Calculated properties

At the optB88-vdW level, monoclinic Mg5CoS6 (magnesium cobalt sulfide) (C2/m) shows a net magnetic moment μ of 0.24 μB/atom.

At the BEEF-vdW level, tetragonal Zr5Al3 intermetallic (I4/mcm) (-1.5% uniaxial deformation along [001]) (remark: doubtful: the average over energy may be far from the value at the Fermi level itself, and can even change the other way) shows a near-Fermi-level density of states (DOS, window half-width ≈ 0.4 eV) of 1.114 states/eV per atom.

At the r²SCAN level, Y3IrO (R-3c) shows an average volume per atom of 20.2 A^3/atom.

According to N12, trigonal FeCoRuGe (iron cobalt ruthenium germanide) (P3m1) (ordered, space group P3m1, 33% unlike pairs) has a near-Fermi-level density of states (DOS, window half-width ≈ 0.4 eV) of 1.006 states/eV per atom, a spin polarization near EF of -38.42 % and a largest local magnetic moment (spin contribution) of 2.757 Bohr magnetons.

According to GGA-PBEsol, hexagonal AlAuB4 (aluminum gold boride) (P6/mmm) (P = 3 GPa) has a near-Fermi-level density of states (DOS, window half-width ≈ 0.2 eV) of 0.134 states/eV per atom.

At the GGA-PBEsol level, trigonal LaO6RuSb (P312) shows a net magnetic moment μ of 0.22 μB/atom.

At the r²SCAN level, Be3CdHg3S7 (R3m) (+0.5% uniaxial strain along [0001]) shows a lattice parameter along the a axis of 3.803 Å, a unit cell dimension c of 69.10 Å, a calculated density of 5.560 g/cm3, a mean nearest-neighbor separation of 2.267 Å, a minimum first-shell coordination distance d_min of Hg of 2.460 Å and a longest Hg–neighbour distance in the first coordination sphere of 2.548 Å.

At the HSE level, tetragonal MgZrRuRh intermetallic (P-42m) shows an enthalpy of formation of -0.73 eV atom⁻¹.

According to r2SCAN+D3(BJ), As2SO2 (C2) (+3% biaxial strain in the (001) plane) has a directionally averaged hole effective mass (harmonic mean) of 1.024 mₑ, an energy relative to the unstrained structure of 7.772 meV atom⁻¹ and an average in-plane normal stress (+ tensile, − compressive) of 2.200 GPa.

According to SOGGA, Co2PtNi (Pmmm) has a near-Fermi-level density of states (DOS, window half-width ≈ 0.2 eV) of 1.106 states/eV per atom, a mean Fermi speed of 2.817 10⁵ m/s, a spin polarization near EF of -69.80 %, a largest local magnetic moment (spin contribution) of 1.739 Bohr magnetons and a M_orb for the most magnetic atomic species of 0.066 Bohr magnetons.

According to rVV10, orthorhombic carbon dioxide (Pbcn) (P = 2 GPa) has an effective mass of electrons of 0.73 mₑ.

At the WC level, orthorhombic RhAlCu2 intermetallic (Pmm2) shows an enthalpy of formation of -0.27 eV atom⁻¹.

According to GGA-PBEsol, FeRu2Rh (I-4m2) (remark: not the ground state) has a M_orb for the most magnetic atomic species of 0.067 Bohr magnetons.

According to GGA-PBEsol, tetragonal RhSn2 intermetallic (I4/mcm) ((001) in-plane biaxial strain of -1%) has a near-Fermi-level density of states (DOS, window half-width ≈ 0.2 eV) of 0.400 states/eV per atom and an average in-plane normal stress (+ tensile, − compressive) of -2.459 GPa.

According to r²SCAN, CaTiN2 (I41/amd) has a calculated density of 4.091 g/cm3, a mean nearest-neighbor separation of 2.090 Å, a lattice parameter along the a axis of 4.569 Å, a unit cell dimension c of 9.018 Å and a mean bond length between the Ca site and its 6 nearest neighbours of 2.360 Å.

According to HSE, scheelite-type ScVO4 (I41/a) has a lattice parameter along the a axis of 4.848 Å, a unit cell dimension c of 10.65 Å, a calculated density of 4.241 g/cm3, a mean nearest-neighbor separation of 1.797 Å, a minimum first-shell coordination distance d_min of O of 1.717 Å and a longest O–neighbour distance in the first coordination sphere of 1.717 Å. In experiments on ScVO4 (I41/amd), the density is 3600 kg/m³.

At the HSE level, trigonal CdPb5SeTe5 (P3m1) ((0001) in-plane biaxial strain of -2.4%) shows an effective mass of electrons of 0.22 mₑ.

According to r²SCAN, cubic molybdenum trichloride (Pm-3m) (P = 1.5 GPa) has an average volume per atom of 26.6 A^3/atom. In the lab, MoCl3 (C2/c) at ambient pressure shows a volume of 22.32 Å³/atom (diffraction).

According to rVV10, orthorhombic PbSnS2 (lead tin sulfide) (Amm2) ((001) in-plane biaxial strain of +2%) has an effective mass of electrons of 0.16 mₑ.

At the HSE level, orthorhombic Al3As3InP (Pmm2) (-1.6% uniaxial deformation along [001]) shows an average volume per atom of 23.3 A^3/atom.

According to PET-OMat-S (machine-learned potential), MgZn7S4Se4 (P3m1) has a B0 of 60 GPa.

At the PET-OMat-S+D3(BJ) (machine-learned potential) level, triclinic C8H12Cl4N4O2V2 (P-1) (P = 0.5 GPa) shows an average volume per atom of 12.5 A^3/atom. In the lab, C8H12Cl4N4O2V2 (P-1) at ambient pressure shows a volume of 13.76 Å³/atom (120 K, diffraction).

According to optB88-vdW, Sr2ZrHfO6 (C2/m) (remark: doubtful: it includes the strain energy of another functional's geometry) has an enthalpy of formation of -3.71 eV atom⁻¹.

At the vdW-DF3-opt1 level, trigonal Hf4S7Se3Sn (P3m1) shows a calculated minimum direct energy gap of 1.275 eV.